Simulation summary

Compound & Symmetry & Case & expt. & Theory & Average volume per atom [Å³/atom] \\
\hline
C2H2N2S2 & No. 61 & pressurized to 4.5 GPa & C2H2N2S2 (Pbca) at ambient pressure: volume = 14.53 Å³/atom (296 K, diffraction) & rVV10 & 11.6 \\
Ru6TiSi5 & No. 65 & uniaxially strained by -1% along [010] & - & HSE06 hybrid DFT & 12.4 \\